Computed values

We ran optB88-vdW on zinc tungstate (ZnWO4) [P2/c] and found that its elastic stiffness coefficient c33 is 277 GPa, its elastic stiffness coefficient c44 is 65.1 GPa and its elastic stiffness coefficient c66 is 24.9 GPa.
We ran DFT-r2SCAN on Ti4O7 [P-1] (remark: in its own antiferromagnetic order) and found that its magnetic moment is 0.00 μB/atom.
When MnGa4 [Im-3m] is calculated with PBE+D3, the volume per atom is 17.0 Å^3/atom.
When Sn4As3 [R-3m] is calculated with vdW-DF2, the volume per atom is 30.5 Å^3/atom. When it is measured, the volume is 24.76 Å³/atom (diffraction).
When CsLu7S11 [Cmce] is calculated with vdW-DF2, the volume per atom is 26.9 Å^3/atom. As measured, it has a volume of 25.13 Å³/atom (293 K, diffraction).
When barium nickel tantalate (Ba3NiTa2O9) [P-3m1] is calculated with r²SCAN+rVV10, corrected for spin-orbit coupling, the formation energy is -3.12 eV atom⁻¹.
When chalcopyrite AgFeSe2 is calculated with PBE+D3 (remark: in its own antiferromagnetic order), the magnetic moment is 0.00 μB/atom.
We ran DFT (LDA) on LaAl [Cmcm] and found that its cell parameter a is 9.301 Å, its b-axis lattice constant is 7.622 Å and its c is 5.582 Å.
When rhodochrosite (MnCO3) [R-3c] is calculated with DFT-PBEsol, the elastic stiffness coefficient c33 is 122 GPa, the elastic stiffness coefficient c44 is 40.2 GPa and the elastic stiffness coefficient c66 is 59.3 GPa. Experiment gives it a C33 of 133 GPa (Brillouin scattering), a C44 of 44.5 GPa (Brillouin scattering) and a C66 of 66 GPa (Brillouin scattering).
When Ru2VGe [Fm-3m] is calculated with DFT-PBEsol, the spin magnetic moment μS on the vanadium atom is 0.85 μ_B.
When dolerophanite (copper oxysulfate) is calculated with PBE0, the calculated Eg^dir is 4.28 eV.
We ran revPBE on NaBa4Sb3O12 [Im-3m] and found that its formation energy is -1.94 eV atom⁻¹.
We ran G0W0 from HSE06 on CaMg2Bi2 [P-3m1] (geometry optimized at the r²SCAN+rVV10 level) and found that its calculated Eg is 1.47 eV.
When 2-MnP4 [P-1] is calculated with DFT-r2SCAN, the formation energy is -0.34 eV atom⁻¹.
When CsCdInTe3 [C2/c] is calculated with r²SCANh, the calculated Eg is 2.20 eV. In the lab, CsCdInTe3 (C2/c) shows a band gap of 1.78 eV (direct).
We ran revPBE+D3 on terbium orthophosphate (TbPO4) [I41/amd] (remark: of the electrons alone, at long wavelengths) and found that its index of refraction is 1.82 and its double refraction is 0.110. In the lab, it shows a refractive index of 1.677 (at 589 nm, in the basal plane).
We ran r²SCAN+rVV10 on double perovskite barium magnesium tungstate [Fm-3m] (remark: the highest polar mode's) and found that its νTO(Γ) is 601 cm⁻¹.
When helvine (Be3Mn4Si3O12S) is calculated with DFT-PBE, the elastic stiffness coefficient c33 is 157 GPa, the elastic stiffness coefficient c44 is 51.9 GPa and the elastic stiffness coefficient c66 is 51.9 GPa.
We ran G0W0 from r²SCAN with spin-orbit coupling on pyrophanite (manganese(II) titanate) (structure optimized with r2SCAN+U) and found that its calculated Eg is 3.31 eV.
We ran DFT-r2SCAN on HgIn2Te4 [I-42m] and found that its bulk modulus B0 is 27 GPa. In the lab, it shows a bulk modulus of 29.9 GPa (defect stannite, single crystal, 77 K, ultrasonic).
We ran r²SCAN0 on B2 YMg [Pm-3m] and found that its volume per atom is 27.9 Å^3/atom. Experimentally, YMg (Pm-3m) has a volume of 27.65 Å³/atom (diffraction).
We ran HSE06+D3 on aragonite-type barium carbonate and found that its cell parameter a is 6.332 Å, its b-axis lattice constant is 5.293 Å and its c is 8.865 Å. In experiments on it, a = 6.434, b = 5.315, c = 8.904 Å (diffraction, on the paper's own axes).
When Tl6SI4 [P4/mnc] is calculated with r²SCANh, the calculated Eg^dir is 2.42 eV. As measured, Tl6SI4 (P4/mnc) has a band gap of 2.1 eV.
When Pb4FeSb6S14 [P21/c] is calculated with B3LYP (remark: it relaxed far from the starting structure), the spin magnetic moment μS on the iron atom is 3.49 μ_B.
When CsInTe2 [C2/c] is calculated with optB88-vdW, the calculated Eg^dir is 1.30 eV.
We ran r²SCAN0 on lithium hexafluorozirconate (Li2ZrF6) [P-31m] and found that its volume per atom is 10.8 Å^3/atom. Measurements on it find a volume of 11.12 Å³/atom (diffraction).
When Cd4P2I3 [Pbca] is calculated with DFT-PBEsol, the b-axis lattice constant is 12.926 Å and the c is 12.593 Å. In experiments on it, a = 12.654, b = 12.89, c = 12.725 Å (diffraction, on the paper's own axes).
We ran DFT-HSE06 on gadolinium aluminate perovskite [Pnma] (single point on the r2SCAN geometry) (remark: on the structure from r²SCAN) and found that its high-frequency dielectric constant is 3.92.
When YNiAl2 [Cmcm] is calculated with PET-OMat (a learned potential that was trained on PBE), at its own relaxed structure and not DFT's, the volume per atom is 17.8 Å^3/atom.
We ran PBE0 on rock-salt HfC [Fm-3m] and found that its volume per atom is 12.5 Å^3/atom.
We ran DFT-PBEsol on BaNd2Ti3O10 [P21/m] (remark: it relaxed far from the starting structure) and found that its cell parameter a is 7.663 Å, its b-axis lattice constant is 7.583 Å, its c is 14.347 Å and its β angle is 97.62 °.
We ran r²SCANh on Bi2MnTe4 [R-3m] (remark: in its own antiferromagnetic order) and found that its magnetic moment is 0.00 μB/atom.